First-principles data

## alpha-Zn₃V₂O₈
PBE+U results
magnetic moment: 0.0 μB/atom

## tetragonal lead bismuth tantalum oxide (Pb₂BiTaO₆) (P4/mmm)
GGA-PBEsol results
volume: 15 Å³/atom

## orthorhombic AuTe₂I (Pmma), (001)-plane biaxial strain: -3%
GGA-PBE results
volume: 32 Å³/atom
lab value: unstrained AuTe2I (Pmma): volume 30.24 Å³/atom (diffraction)

## trigonal GaAlAsSb (P3m1), under uniaxial strain of +1% in the [11̄00] direction
GGA-PBEsol results
volume: 26 Å³/atom

## trigonal GeY₂Sb₂Te₇ (P3m1)
rVV10 results
electron effective mass: 0.40 m_e

## rhombohedral strontium technetium oxide (Sr₃Tc₂O₈) (R3̄m)
GGA-PBEsol results
volume: 15 Å³/atom

## trigonal GaAlNSb (P3m1)
r²SCAN results
formation energy: 0.0 eV/atom

## MgLi2 (Fd-3m), +1% biaxial strain in the (001) plane
r²SCAN results
lowest optical phonon at the zone centre (negative if imaginary): 46.62 cm⁻¹

## trigonal Sn₂SiGe₃ (P3m1), biaxially strained by +2% in the (0001) plane, cell otherwise fixed
LDA results
density of states within about 0.2 eV of the Fermi level: 0.040 states/eV per atom
energy relative to the unstrained cell: 9.423 meV/atom
mean in-plane stress, positive in tension: 2.886 GPa

## CdMgC2S6 (R-3), +1% biaxial strain in the (0001) plane
GGA-PBE results
electron effective mass: 0.52 m_e

## palmierite-type Sr₃P₂O₈
LDA results
formation energy: -3.3 eV/atom
lab value: formation enthalpy -980 kcal/mol (298 K)

## trigonal LiNiO₆I (P312)
PW91 results
formation energy: -0.6 eV/atom

## orthorhombic Pb₂SbVO₆ (Amm2), (100)-plane biaxial strain: +0.75%
GGA-PBE results
longest distance from V to its first shell of neighbours: 1.769 Å
strain normal to the (100) plane: -0.284 %

## rhombohedral titanium bismuth iron oxide (TiBiFe₂O₆) (R3)
rSCAN results
remark: doubtful: it includes the strain energy of another functional's geometry
formation energy: -1.9 eV/atom

## monoclinic TiNiGeSi (Pm)
TPSS results
remark: doubtful: it includes the strain energy of another functional's geometry
formation energy: -0.4 eV/atom

## NbV2MoS6 (R3), +1.5% biaxial strain in the (0001) plane, other dimensions held
GGA-PBE results
remark: doubtful
magnetic moment: 0.1 μB/atom

## orthorhombic cobalt nickel silicide (CoNiSi₂) (Pmn2₁), +3.38% shear, axes [001] and [010]
GFN1-xTB (tight binding) results
energy relative to the unstrained cell: 4.514 meV/atom
shear stress: 3.256 GPa

## trigonal Pb₅C₃Ge₂ (P3m1), under 1.5 GPa pressure
r²SCAN results
density of states within about 0.2 eV of the Fermi level: 0.199 states/eV per atom

## cubic Al₄SbAs₃ (P4̄3m), (001)-plane biaxial strain: +1.5%
GFN1-xTB (tight binding) results
remark: without LO-TO splitting
highest zone-center phonon: 359 cm-1

## HfAu2 (I4/mmm)
r²SCAN results
volume: 18 Å³/atom

## cubic Ta-Nb-Mn compound TaNbMn₄ (F4̄3m)
r²SCAN results
density of states within about 0.2 eV of the Fermi level: 0.759 states/eV per atom
spin polarisation near the Fermi level: 30.14 %
largest spin moment on one atom: 1.639 μB

## w-BN (P63mc), at 8 GPa
GGA-PBE results
calculated smallest direct gap: 8.408 eV
lab value: BN (hexagonal (layered), P63/mmc): smallest direct gap 6.42 eV (film, 300 K, photocurrent excitation spectroscopy)

## tetragonal Fe-Ni compound Fe₃Ni₂ (P4/mmm), (100)-plane biaxial strain: -0.75%
EAM (force field) results
energy relative to the unstrained cell: 1.116 meV/atom
mean in-plane stress, positive in tension: -2.096 GPa

## trigonal sodium palladium carbide (Na₂PdC₂) (P3̄m1)
LDA results
elastic constant C33: 418.1 GPa
elastic constant C44: 10.02 GPa
Poisson's ratio (Hill average): 0.314
longitudinal speed of sound in a polycrystal: 4.997 km/s
transverse speed of sound in a polycrystal: 2.602 km/s
elastic Debye temperature: 337.4 K